{"formula": "Sr2TiZrO6", "sg": "P4/mmm", "case": "on the lattice of Sr2HfZrO6", "xc": "PBE+U", "remark": "doubtful", "harmonic average of the effective mass of holes over crystal directions [mₑ]": 1.483}
{"formula": "barium iodide", "sg": "P-62m", "xc": "PBE+D3(BJ)", "atomic volume [A^3/atom]": 40.8, "experiment": "BaI2 (Pnma): volume = 42.18 Å³/atom (diffraction)"}
{"formula": "Sr3ZnFe2O6", "sg": "P4/mmm", "xc": "DFT-PBE", "density [g/cc]": 5.333, "nearest-neighbor distance averaged over all atoms [Å]": 2.150, "unit cell dimension a [Å]": 3.981, "cell parameter along the c axis [Å]": 10.53, "mean Zn-site bond distance (CN = 4) [Å]": 1.991}
{"formula": "ZrPtGe2", "sg": "Pmn21", "case": "(010) in-plane biaxial strain of +2.4%", "xc": "PET-MAD-S 1.6 (machine-learned potential)", "atomic volume [A^3/atom]": 18.3}
{"formula": "PdNiGe2", "sg": "P21/m", "xc": "DFT-PBE", "unit cell dimension a [Å]": 5.609, "lattice constant b [Å]": 3.552, "cell parameter along the c axis [Å]": 6.103, "density [g/cc]": 8.477, "nearest-neighbor distance averaged over all atoms [Å]": 2.421, "β (conventional cell) [deg]": 90.27}
{"formula": "InNbO2Te2", "sg": "P21", "xc": "HSE06@PBE", "calculated direct band gap [eV]": 1.146}
{"formula": "Pb2ZrSnO6", "sg": "P4/mmm", "xc": "DFT (LDA)", "remark": "doubtful: it includes the strain energy of another functional's geometry", "ΔE_f [eV/atom]": -2.29}
{"formula": "Sn2S3Se", "sg": "P3m1", "case": "(11-20) in-plane biaxial strain of -1.5%", "xc": "PBE+D3(BJ)", "unit cell dimension a [Å]": 3.672, "cell parameter along the c axis [Å]": 11.62, "density [g/cc]": 4.996, "nearest-neighbor distance averaged over all atoms [Å]": 2.590, "shortest Se–X distance (X in the first shell) [Å]": 2.672, "longest Se–neighbour distance in the first coordination sphere [Å]": 2.688}
{"formula": "Pb4BeS4Se", "sg": "Cm", "xc": "DFT-PBEsol", "CBM effective mass [mₑ]": 0.27}
{"formula": "SnSi5C6", "sg": "C2", "case": "+2.4% biaxial strain in the (100) plane, other dimensions held", "xc": "DFT (r2SCAN)", "calculated direct band gap [eV]": 1.802}
{"formula": "K3NaS2O8", "sg": "P-3m1", "xc": "PBE0@PBE", "calculated electronic band gap [eV]": 8.22}
{"formula": "PtAu", "sg": "P4/mmm", "case": "(110) in-plane biaxial strain of +1%", "xc": "PBEsol+SOC", "calculated electronic band gap [eV]": 0.00, "experiment": "unstrained Au0.5Pt0.5 (alloy): band gap = 0 eV (metallic, no gap)"}